Calculated properties

- ordered AgCl₀.₅Br₀.₅ [R-3m, no. 166], +3% biaxial strain in the (0001) plane, other dimensions held: GLLB-SC calculated band gap 2.1 eV
- ordered MoS₁.₇₅Se₀.₂₅ [P3m1, no. 156], -0.5% biaxial strain in the (0001) plane: PBE+D3(BJ) calculated band gap 0.6 eV
- thallium bismuth sulfide TlBiS₂ [R-3m, no. 166], +1.5% biaxial strain in the (0001) plane: HSE06@PBE calculated band gap 0.8 eV; vs measured: unstrained TlBiS2 (R-3m): band gap 0.4 eV
- BaSrHfPbO6 [F-43m], on the lattice of BaSrHfTiO6: r²SCAN calculated band gap 4.1 eV
- Ba2CaOsO6 [Fm-3m], +1% biaxial strain in the (111) plane, other dimensions held: GGA-PBEsol (remark: not the ground state) calculated band gap 0.0 eV
- wurtzite AlAs [P63mc]: GGA-PBEsol calculated band gap 1.6 eV; vs measured: AlAs (phase not stated): band gap 2.2 eV (at 0 or 4 K)
- CSZr₂ MAX phase: revTPSS calculated band gap 0.0 eV; vs measured: band gap 0 eV (211 MAX phase, hexagonal, metallic, no gap)
- Al₂BN₄Sc [P3m1, no. 156]: HSE calculated band gap 3.5 eV
- nickel thallium telluride Ni₃TlTe₃ [P6₃/m, no. 176]: GGA-PBEsol calculated band gap 0.0 eV
- nickel selenide NiSe, ultrathin sheet, +4% biaxial strain in its plane: LDA calculated band gap 0.0 eV
- Ni₂CuAl₃ intermetallic [P4mm, no. 99], +2.4% uniaxial strain along [001], other dimensions held: GGA-PBEsol calculated band gap 0.0 eV
- zirconium molybdenum sulfide ZrMoS₄, ultrathin sheet, +1% biaxial strain in its plane: GGA-PBE (remark: doubtful: so small a gap may close between the k-points) calculated band gap 0.0 eV
- tausonite (O₃SrTi): GW (G0W0 from LDA) calculated band gap 3.3 eV; vs measured: band gap 3.2 eV (298 K)
- PbCdSSe [P3m1]: HSE06@PBE calculated band gap 1.6 eV
- hafnium tin oxide Hf₃SnO₈ [P-4m2, no. 115]: HSE06@PBE calculated band gap 3.9 eV
- C₂MnO₆ [P2₁/c, no. 14], spins ferromagnetic: revTPSS calculated band gap 1.9 eV
- niobium oxide NbO₂ [I4₁/a, no. 88]: LDA calculated band gap 0.2 eV; vs measured: NbO2 (distorted rutile (low-temperature tetragonal), I41/a): band gap 0.57 eV (film, 20 nm, FTIR reflectance and transmittance)
- potassium tantalum oxide KTaO₃ [Amm2, no. 38]: HSE calculated band gap 3.5 eV; vs measured: KTaO3 (Pm-3m): band gap 3.5 eV (powder, diffuse reflectance)
- S₂SeZn₃ [P3m1, no. 156]: HSE06@PBE calculated band gap 2.6 eV
- PbSrTi2O6 [P4/mmm]: r²SCAN calculated band gap 2.3 eV; vs measured: Pb0.5Sr0.5TiO3 (alloy): optical gap 3.55 eV (film)
- B20 CoSi, -3% uniaxial strain along [001]: r²SCAN calculated band gap 0.0 eV
- nickel cobalt sulfide NiCoS₂ [P-3m1, no. 164]: LAK calculated band gap 0.0 eV
- lead telluride PbTe, ultrathin sheet: GGA-PBEsol calculated band gap 1.1 eV
- barium calcium titanium oxide BaCaTi₂O₆ [I-42m, no. 121]: GGA-PBE calculated band gap 2.0 eV
- aluminum oxide Al₂O₃ [C2/m, no. 12], on the lattice of Ga2O3: GGA-PBE calculated band gap 3.4 eV; vs measured: unstrained Al2O3 (θ, C2/m): band gap 7.4 eV
- BrCl₂CsSn perovskite [P4/mmm, no. 123], +3% biaxial strain in the (001) plane: GGA-PBEsol calculated band gap 0.7 eV; vs measured: unstrained BrCl2CsSn (alloy, Pm-3m): band gap 2.42 eV (diffuse reflectance)
- ordered MnP₀.₅As₀.₅ [Pmc2₁, no. 26], +1.5% biaxial strain in the (001) plane: GGA-PBE calculated band gap 0.0 eV
- ClO₄PY₄ [C2/m, no. 12]: PBE0@PBE calculated band gap 2.2 eV
- FeOCl [P2/c]: HSE calculated band gap 2.8 eV; vs measured: FeOCl (Pmmn): band gap 1.9 eV
- Mg3Y2P4 [P-43m], on the lattice of Mg3Y2As4: HSE06@PBE calculated band gap 2.2 eV
- CuRh2Se4 [Fd-3m], at 20 GPa: rSCAN calculated band gap 0.0 eV; vs measured: CuRh2Se4 (Fd-3m) at ambient pressure: band gap 0 eV (a metal, no gap)
- N₂SiZn [P3m1, no. 156], at 1.5 GPa: GW (G0W0 from PBE) calculated band gap 1.8 eV